Compound; Space group; Case; Functional; Result; lab value
β-K2Hg3Ge2S8; -; -; r2SCAN+rVV10; "density ρ 4.68 g/cm³; energy above the convex hull of competing phases -17 meV atom⁻¹; cohesive energy per atom 3.10 eV atom⁻¹"; K2Hg3Ge2S8 (α, orthorhombic, Aea2): density 4.674 g/cm³ (from X-ray cell)
double perovskite Ba2NiWO6(110) surface; -; -; r2SCAN+U; E_surf 1.08 J/m²; -
Zr2Se; Pnnm; -; r2SCAN+rVV10; "middle principal plasma frequency normalised by the highest 0.68; flat-surface solar absorptance 45 %; visible light transmission (VLT) at 10 nm film thickness 23 %; −ε′/ε″ (633 nm) 0.00; 633 nm reflectivity 53 %; 633 nm reflectivity contrast between light polarizations 5 points"; -
Bi3InS6; R3m; -; strained cells' levels (r2SCAN, without spin-orbit coupling); deformation potential Ξ of the conduction band 4.8 eV; -
alpha-Mg; -; spin-orbit: if heavy; linear response in r2SCAN; r2SCAN electron-phonon coupling constant λ including any spin-orbit correction 0.23; -
La3ZnRhS7; P6_3; -; DFT (r2SCAN); lattice thermal conductivity along the most conductive direction at 300 K (BTE, r2SCAN) 3.45 W/m-K; -
Ag3AsS4; I-42m; -; r2SCAN+rVV10; formation energy per atom -0.12 eV atom⁻¹; -
stannite Cu2ZnSnS4; -; -; DFT (r2SCAN); "BTE-calculated LTC along the a axis at 300 K using r2SCAN 10.09 W/m-K; lattice thermal conductivity along the b axis at 300 K (BTE, r2SCAN) 10.09 W/m-K; c-axis κ_lat at 300 K from first-principles Boltzmann transport (r²SCAN) 9.48 W/m-K; thermal-conductivity-weighted median phonon mean free path at 300 K from r2SCAN BTE calculations 188.2 nm; r2SCAN-BTE orientationally averaged lattice thermal conductivity at 300 K in the isotopically pure limit 10.01 W/m-K; 4-phonon to total scattering rate ratio for heat-carrying modes (phonon BTE, r2SCAN, 300 K) 18.3 %"; thermal conductivity 3 W/(m K) (300 K, measured total conductivity of a poor electrical conductor)
forsterite (Mg2SiO4); -; temperature: 300; hybrid DFT (HSE06); "lattice thermal conductivity along the most conductive direction at 300 K from the Boltzmann transport equation with HSE06 12.17 W/m-K; HSE06-BTE average κ_lat at 300 K with no isotope scattering 9.64 W/m-K; relative contribution of four-phonon processes to the scattering of heat-carrying modes at 300 K, from the Boltzmann transport equation with HSE06 4.7 %; Λ_50 at 300 K (phonon BTE, HSE06) 25.0 nm; lattice thermal conductivity κ_a at 300 K (Boltzmann transport, HSE06 hybrid functional) 5.60 W/m-K; b-axis lattice thermal conductivity at 300 K (HSE06, phonon BTE) 10.64 W/m-K"; thermal conductivity 3 W/(m K) (forsterite, ceramic, 298 K)
CuTl2P; R3m; -; Eliashberg theory (on r2SCAN's linear response, with PBEsol's spin-orbit correction); "γ (r2SCAN, with SOC correction if any) 2.67 mJ/(mol K²); superconducting transition temperature from anisotropic Eliashberg theory in r2SCAN, including any correction for spin-orbit coupling 1.3 K; total EPC strength 0.62; isotropic Eliashberg T_c 1.2 K; defect-free London length λ_L calculated with r2SCAN, including the spin-orbit correction if any 82 nm; ξ_clean (r²SCAN, incl. spin-orbit coupling correction, if any) 503 nm"; -
MgGa2Te4; I-4; -; HSEsol, of the electrons alone, at long wavelengths; "Δn 0.064; index of refraction 2.739"; -
BaMn2O(PO4)2; Pnma; -; r2SCAN+U; volume 13.4 Å^3/atom; -
YNi5Zn7; Imm2; -; DFT (r2SCAN); magnetic moment 0.00 Bohr magnetons per atom; -
Pt2Te; P6_3/mmc; -; r2SCAN+rVV10; "density ρ 14.83 g/cm³; energy above the convex hull of competing phases 66 meV atom⁻¹; cohesive energy per atom 5.10 eV atom⁻¹; electronic DOS g(E_F) 0.49 per eV per atom"; -
CrOF; Pmmn; -; r2SCAN+rVV10; compression modulus 84 GPa; -
scheelite-type HfGeO4; -; -; an optimally tuned hybrid (PBE-based); "optimally tuned α_SR 27.3 %; spread of the Wannier function used for tuning 1.02 Å²"; -
Ag2CdSiTe4; I-42m; -; r2SCAN+rVV10; ε(0) 11.7; -
A15 V3Ir; Pm-3n; (210) surface; DFT (r2SCAN); vacuum work function 4.37 eV; -
Bi6OsO12; P-1; -; DFT (r2SCAN); "density ρ 9.38 g/cm³; energy above the convex hull of competing phases 7 meV atom⁻¹; cohesive energy per atom 4.17 eV atom⁻¹; electronic DOS g(E_F) 0.14 per eV per atom"; -
ZrNbC2; R-3m; -; DFT (r2SCAN); "smallest principal value of the plasma frequency tensor 5.55 eV; ħω_p (largest principal component) 5.99 eV; ħω_p,a 5.55 eV; plasma frequency along the b axis 5.55 eV; ħω_p,c 5.99 eV; √⟨v_F²⟩ 7.03 10⁵ m/s"; -
ErUPt6; P4/mmm; -; r2SCAN+rVV10; volume 17.1 Å^3/atom; -
BaSiTeO6(2-1-12) surface; P312; -; DFT (r2SCAN); E_surf 0.85 J/m²; -
Sr5Nb3O13; P6_3/m; -; DFT (r2SCAN); magnetic moment 0.00 Bohr magnetons per atom; -
Gd3InN; Pm-3m; -; DFT (r2SCAN); magnetic moment 4.38 Bohr magnetons per atom; -